DFT results

Q: What does PBE0 give for Hg2SO4 (P2/c)?
A: The calculated min. direct gap is 4.95 eV.

When GdN (Fm-3m) is measured, a = 4.999 Å.
Task: estimate the BLYP result for rocksalt gadolinium nitride.
Answer: unit-cell parameter a 5.046 Å

Task: estimate the rVV10 result for Cr2SiO4 (chromium(II) orthosilicate) (Fddd) (remark: in its own antiferromagnetic order).
Answer: magnetic moment 0.00 μB/atom

When AgCl (Fm-3m) is measured, the refractive index is 2.0105 (at 1500 nm, 297.05 K).
Task: estimate the r2SCAN with independent particles and r2SCAN's gap, at 589 nm result for rocksalt silver chloride (on the r2SCAN structure).
Answer: refractive index n 2.26 and Δn 0.000

Task: estimate the RPBE result for NiNb2O6 (Pbcn).
Answer: spin moment of nickel 1.57 μ_B

Q: What does CAM-B3LYP give for Rb2Cu2TiS4 (rubidium copper titanium sulfide) (P4_2/mcm) (on the r2SCAN structure)?
A: The calculated min. direct gap is 5.85 eV.

Task: estimate the vdW-DF3-opt2 result for tongbaite (chrome carbide).
Answer: magnetic moment 0.00 μB/atom

Experiment gives GdAlO3 (Pnma) a volume of 10.38 Å³/atom (295 K, diffraction).
Task: estimate the r2SCAN0 result for GdAlO3 perovskite (Pnma).
Answer: mean atomic volume 10.2 Å³/atom

Measurements on Si3N4 (Fd-3m) find a = 7.732 Å (cubic spinel (c-Si3N4), 0 K, synchrotron x-ray powder diffraction).
Task: estimate the r2SCAN result for γ-Si3N4 (Fd-3m).
Answer: unit-cell parameter a 7.730 Å

Task: estimate the BLYP result for cubic Hf3N4 (I-43d).
Answer: shear modulus (isotropic average) 45.8 GPa, polycrystalline elastic modulus E 123 GPa, orientation-averaged Poisson's ratio 0.340, stiffness matrix element C11 222 GPa, stiffness matrix element C12 80.6 GPa and stiffness matrix element C13 80.6 GPa

Experiment gives Tl (P63/mmc) a C33 of 54.9 GPa (α-Tl, hcp), a C44 of 7.3 GPa (hexagonal, single crystal, 298 K, adiabatic) and a C66 of 2.7 GPa (hcp, 300 K).
Q: What does r2SCAN give for alpha-thallium?
A: The stiffness matrix element C33 is 52.3 GPa, the stiffness matrix element C44 is 7.6 GPa and the stiffness matrix element C66 is 3.3 GPa.

Experiment gives V5O9 (P-1) a formation enthalpy of -3380.4 kJ/mol (298 K).
Task: estimate the vdW-DF-cx result for Magnéli phase V5O9 (P-1).
Answer: formation energy per atom -2.48 eV/atom

Experiment gives IrAs2 (P21/c) a = 6.055, b = 6.072, c = 6.159 Å (powder, on the paper's own axes).
Task: estimate the optB88-vdW result for iridarsenite (iridium diarsenide).
Answer: unit-cell parameter a 6.150 Å, b-axis lattice constant 6.154 Å, length of lattice vector c 6.250 Å and β 112.98 °

Q: What does rVV10 give for cubic titanium tetrabromide?
A: The calculated min. direct gap is 2.50 eV.

Q: What does MS2 give for WAl4 (Cm)?
A: The mean atomic volume is 15.8 Å³/atom.

In experiments on CdSb (Pbca), the volume is 28.46 Å³/atom (diffraction).
Task: estimate the PBE result for CdSb (Pbca).
Answer: mean atomic volume 30.3 Å³/atom

Task: estimate the r2SCAN0 result for Ag2WO4 (silver tungstate) (Pnn2) (remark: the highest of several in any direction).
Answer: ωLO(q → 0) 927 cm⁻¹

Measurements on PtS2 (P-3m1) find a volume of 18.26 Å³/atom (diffraction).
Task: estimate the r2SCAN result for 1T-platinum disulfide.
Answer: mean atomic volume 20.4 Å³/atom

Measurements on CrB2 (P6/mmm) find a C33 of 343.3 GPa (single crystal, 300 K, rectangular parallelepiped resonance), a C44 of 143.1 GPa (single crystal, 300 K, rectangular parallelepiped resonance) and a C66 of 233.2 GPa (single crystal, 300 K, rectangular parallelepiped resonance).
Q: What does RPBE give for AlB2-type chromium diboride (P6/mmm)?
A: The stiffness matrix element C33 is 396 GPa, the stiffness matrix element C44 is 141 GPa and the stiffness matrix element C66 is 227 GPa.

When KBr (Fm-3m) is measured, the bulk modulus is 14.8 GPa.
Task: estimate the optB86b-vdW result for rock-salt KBr (Fm-3m).
Answer: bulk modulus B 16 GPa

When Pb3O4 (P42/mbc) is measured, a = 8.815, c = 6.563 Å (tetragonal).
Q: What does HSE06 give for Pb3O4 (red lead) (P4_2/mbc)?
A: The unit-cell parameter a is 8.951 Å and the length of lattice vector c is 6.599 Å.

As measured, YPt3 (Pm-3m) has a = 4.075 Å (ordered Cu3Au type).
Q: What does BEEF-vdW give for L12 YPt3 (Pm-3m)?
A: The unit-cell parameter a is 4.152 Å.

In the lab, IrS2 (Pnma) shows a = 19.791, b = 3.567, c = 5.624 Å (diffraction, on the paper's own axes).
Task: estimate the PBE result for IrS2 (iridium disulfide) (Pnma).
Answer: unit-cell parameter a 20.029 Å and length of lattice vector c 5.680 Å

As measured, ZnGeP2 (I-42d) has a volume of 20.05 Å³/atom (diffraction).
Q: What does revPBE give for chalcopyrite zinc germanium phosphide?
A: The mean atomic volume is 20.9 Å³/atom.